DFT results

KSn2As2 (R-3m) by PET-MAD-S 1.6 (machine-learned potential) → atomic volume 28 Å3/atom
Hf$_9$Co$_{11}$ (#87) by MACE-MPA-0 (machine-learned potential) → atomic volume 15 Å3/atom
Ni$_3$Pb (#221) by BLYP → atomic volume 15 Å3/atom
trigonal BaSi2 (P-3m1), -0.8% uniaxial strain along [11-20] by r2SCAN → atomic volume 25 Å3/atom [expt.: unstrained BaSi2 (P-3m1): volume 25.20 Å³/atom (diffraction)]
La$_{12}$PdAuIn$_4$ (#189), under biaxial strain of -0.75% in the (0001) plane by BEEF-vdW → atomic volume 33 Å3/atom
MgPtSi (#62) by MACE-MPA-0 (machine-learned potential) → atomic volume 16 Å3/atom
ScCu4As2 (P42/mnm) by r2SCAN → atomic volume 15 Å3/atom
MgPdO$_3$ (#194) by AM05 → atomic volume 16 Å3/atom
Ni$_2$GeSi (#26) by MACE-MPA-0 (machine-learned potential) → atomic volume 13 Å3/atom
Ta3O8 (Pmma), +0.75% uniaxial strain along [010] by SevenNet-l3i5 (machine-learned potential) → atomic volume 14 Å3/atom [expt.: unstrained Ta3O8 (Pmma): volume 13.02 Å³/atom (diffraction)]
Ni$_2$AgCu$_6$Sn$_3$ (#44), under 20 GPa by SevenNet-0 (machine-learned potential) → atomic volume 13 Å3/atom
ZrCu$_2$Si (#194) by OFR2 → atomic volume 14 Å3/atom